First-principles data

Calculations on tin monosulfide (Pnma) ((010) plane strained biaxially by -2.4%) with DFT (PBEsol) yield a lowest optical phonon at the zone centre (negative if imaginary) of 40.12 cm⁻¹.
With DFT-LDA, we obtain for MgPbSeTe (P3m1) (external pressure of 1.5 GPa) a hole mass (harmonic mean over directions) of 0.359 m_e.
With DFT (PBEsol), we obtain for Ca$_{2}$Sb (I4/mmm) a formation energy of -0.91 eV/atom.
Calculations on CdCePd (P-62m) with DFT (PBEsol) yield a net magnetic moment of 0.19 μB/atom.
Calculations on SnAg$_{2}$Tl$_{2}$S$_{4}$ (Ibam) with DFT (PBE) yield a formation energy of -0.28 eV/atom.
With PBE+D3(BJ), we obtain for MoW$_{3}$S$_{8}$ (Imm2) ((010) plane strained biaxially by +0.75%) a hole mass (harmonic mean over directions) of 0.626 m_e, an energy relative to the unstrained cell of 1.648 meV/atom and a mean in-plane stress, positive in tension of 2.173 GPa.
Calculations on GaInY$_{2}$O$_{6}$ (P$\bar{6}$m2) (-1% uniaxial strain parallel to [1$\bar{1}$00]) with DFT (PBEsol) yield a calculated band gap of 2.27 eV.
With MACE-MPA-0 (machine-learned potential), we obtain for Ni$_{8}$GeSi$_{7}$ (Pm) ((100) plane strained biaxially by -1%) a volume of 12.2 Å³/atom.
Calculations on 2H-copper scandium oxide (P6$_{3}$/mmc) ((0001) plane strained biaxially by -3%) with DFT (PBEsol) (remark: doubtful) yield a strain normal to the (0001) plane of 1.696 %.
Calculations on LiAsSe$_{2}$ (P4/mmm) with DFT (PBEsol) (remark: doubtful) yield a density of states within about 0.2 eV of the Fermi level of 0.194 states/eV per atom, a mean Fermi velocity of 3.769 10⁵ m/s and an energy relative to the C2/m structure of 60.64 meV/atom.
With CHGNet 0.3.0+D3(BJ) (machine-learned potential), we obtain for LiC (Immm) a volume of 11.7 Å³/atom. As measured, it has a volume of 11.99 Å³/atom (diffraction).
With r2SCAN meta-GGA, we obtain for Pd4GeSi3 (Pm) (-3% biaxial strain in the (010) plane, other dimensions held) a density of states within about 0.2 eV of the Fermi level of 0.209 states/eV per atom, an energy relative to the unstrained cell of 33.01 meV/atom and a mean in-plane stress, positive in tension of -12.45 GPa.